At the PBE level, MnGa2S4 (space group I-4) shows a largest local moment of 4.04 μB, a magnetization of 0.00 T and an energy advantage of parallel spin alignment over the best alternative arrangement of -8 meV per magnetic atom.
At the HSE06 level, Ca₂CO₄ (space group Fddd) shows a calculated lowest direct bandgap of 6.51 eV.
According to HSE06, NaSrPtH₃ (space group P6₃/mmc) has an average volume per atom of 15 Å³ per atom.
As measured, CoO (cubic, Fm-3m) has a density of 6.45 g/cm³ (298 K). According to r2SCAN+U, zinc-blende CoO (space group F-43m) has a ρ of 5.25 g/cm^3.
According to r²SCAN, GdPd₆Pb (space group Fm-3m) has an E_form of -0.6 eV atom⁻¹.
In experiments on SbO2 (Pna21), the volume is 12.83 Å³/atom (diffraction). According to r2SCAN+D3, SbO₂ (space group P2/c) has an average volume per atom of 13 Å³ per atom.
At the PBEsol, harmonic level, MgMnAlH6 (space group F-43m) shows a lowest zone-centre optic phonon wavenumber calculated with PBEsol (negative when imaginary) of 181 cm⁻¹, a PBEsol maximum zone-center phonon frequency without the nonanalytic term of 1948 cm⁻¹, a lowest phonon frequency at cell-doubling q-points (PBEsol, negative if imaginary) of 134 cm⁻¹, a PBEsol frequency of the most unstable phonon mode (negative, or 0 if no mode is unstable) of 0 cm⁻¹, an upper edge of the PBEsol phonon spectrum of 1980 cm⁻¹ and an average phonon frequency (PBEsol) of 807 cm⁻¹.
At the r2SCAN+rVV10 level, the (1 0 -1) face of Bi₂OCl₂F₂ (space group C2/m) shows a surface energy σ of 0.3 J m-2.
At the r²SCAN level, CsLuMnS₃ (space group Cmcm) shows a net spin moment of 0.0 Bohr magnetons per atom.
According to PBE, LaNi₂Si (space group R-3m) has an E_form of -0.7 eV atom⁻¹.
In experiments on LuRhO3 (Pnma), the band gap is 2.2 eV (perovskite, approximate). According to G0W0 with the Bethe-Salpeter equation (from r2SCAN), LuRhO₃ perovskite has a calculated optical gap E_opt from G_0W_0 plus the Bethe-Salpeter equation of 1.86 eV, a G0W0-BSE energy of the first direct exciton of 1.91 eV and a calculated binding energy of the exciton associated with the optical gap of 0.46 eV.
At the r2SCAN+U level, LiCrSi₂O₆ (space group C2/c) (remark: the magnetic order is undecided) shows a net spin moment of 0.0 Bohr magnetons per atom.
According to r²SCAN, BaRu₂B₂ (space group Fddd) has a ρ of 7.51 g/cm^3, a cohesive energy of the solid of 5.65 eV atom⁻¹ and a total DOS at the Fermi energy of 0.36 per eV per atom.
When LiInO2 (I41/amd) is measured, the optical gap is 4.0 eV (from a Tauc plot, at an unstated temperature, by diffuse reflectance, on a powder). At the GW (G0W0 from r2SCAN) level, LiInO2 (space group I41/amd) (start: r²SCAN) shows a calculated electronic band gap of 3.9 eV.
According to r2SCAN+U, Li₄Mo₅O₁₀ (space group C2/m) has a net spin moment of 0.1 Bohr magnetons per atom.
At the r2SCANh level, Mg₄P₂Po (space group Fd-3m) shows an average volume per atom of 25 Å³ per atom.
At the an independent-particle absorption spectrum (r2SCAN, shifted to G0W0's gap) level, RbBe₂PS (space group I4mm) (gap: G0W0, wavelength: 589, thickness: 500) shows a calculated optical absorption edge minus bandgap of 0.82 eV, a 589 nm refractive index of 2.28 and a birefringence value (Δn) at λ = 589 nm of 0.094.
At the PBE level, ScTa₃N₄ (space group P6₃/mmc) shows a ρ of 12.29 g/cm^3, a cohesive energy of the solid of 7.58 eV atom⁻¹ and a total DOS at the Fermi energy of 0.02 per eV per atom.
According to PBEsol, EuAc₃O₄S₂ (space group P3m1) has an energy to promote an f electron to empty band states (Hubbard-I limit) of 8.1 eV.
According to r²SCAN, Na4Ca3Pb2O9 (space group C2/m) has an E_form of -2.0 eV atom⁻¹.
According to PBE, RbMnSe₂ (space group I-4m2) has an E_form of -0.7 eV atom⁻¹.
According to r²SCAN, LuYWO₆ (space group P-1) has an E_form of -3.2 eV atom⁻¹.
At the r2SCAN+rVV10 level, KPtO₂ (space group P2/m) shows an average volume per atom of 14 Å³ per atom.
According to r2SCAN+rVV10, RbCo₂Sb₂ (space group I4/mmm) has a net spin moment of 0.0 Bohr magnetons per atom.